First-principles data

Q: What does r²SCAN give for LiAlC (space group P6_3mc) (non-spin-polarized)?
A: The E_form is -0.1 eV atom⁻¹.

When Bi4Ti3O12 (Fmmm) is measured, the volume is 12.97 Å³/atom (diffraction).
Q: What does r²SCAN give for Bi4Ti3O12 (space group I4/mmm)?
A: The volume per atom is 13 Å^3/atom.

Q: What does r²SCAN+rVV10 give for ScGaTeO6 (space group P321)?
A: The volume per atom is 11 Å^3/atom.

Q: What does the study of doping limits (r²SCAN+rVV10, against HSE06's band edges) give for ScSnS2Br (space group Pnma)?
A: The n-type doping limit below the conduction band minimum is 0.83 eV, the p-type doping limit relative to the valence band maximum is 0.31 eV and the min(n-type doping limit below CBM, p-type doping limit above VBM) is 0.31 eV.

Task: estimate the r²SCAN result for Sc5Zr3N8 (space group R-3m).
Answer: D_calc 5.45 g/cm3, E_hull (compound itself excluded from the hull) 3 meV atom⁻¹, E_coh 6.85 eV atom⁻¹ and DOS(EF) 0.21 per eV per atom

Q: What does r²SCAN give for La2CuAlO6 (space group Pmna)?
A: The net spin moment is 0.0 μB/atom.

Task: estimate the r²SCAN result for Cs11NaMg2Ge16 (space group P2_1).
Answer: D_calc 3.58 g/cm3 and E_coh 2.75 eV atom⁻¹

Q: What does r²SCAN+rVV10 give for SrCaY2F10 (space group I4/mmm)?
A: The E_form is -4.4 eV atom⁻¹.

Task: estimate the r²SCAN result for CaAlO(BO3) (space group Ccc2).
Answer: G-modulus 30 GPa and Young's modulus (Y) 81 GPa

Q: What does r²SCAN give for BaVO2(AsO4) (space group P2_1/c) (remark: without LO-TO splitting)?
A: The highest Γ-point phonon frequency is 973 cm^-1.

When CaGe3 (I4/mmm) is measured, the band gap is 0 eV (a metal, no gap).
Q: What does r²SCAN give for CaGe3 (space group Cmcm)?
A: The calculated bandgap is 0.0 eV.

Q: What does r²SCAN give for Ir4ZnAl3 (space group Pmmm)?
A: The D_calc is 14.16 g/cm3, the E_hull (compound itself excluded from the hull) is 7 meV atom⁻¹, the E_coh is 5.98 eV atom⁻¹ and the DOS(EF) is 0.14 per eV per atom.